Calculated properties

crystal  symmetry  theory  result  experiment
rubidium cerium iodide (Rb2CeI6)  P-3m1, No. 164  HSE06 hybrid DFT  computed E_g^dir 1.76 eV  -
cesium tungstate  C2/m, No. 12  r2SCAN+rVV10  computed E_g^dir 5.52 eV  -
tetragonal CsPb2Cl5  -  HSE06 hybrid DFT  computed E_g^dir 4.95 eV; computed band gap with SOC 4.04 eV  optical gap = 4.27 eV (tetragonal layered, optical absorption)
CsO3  P21/c  r2SCAN meta-GGA  computed E_g^dir 1.75 eV  -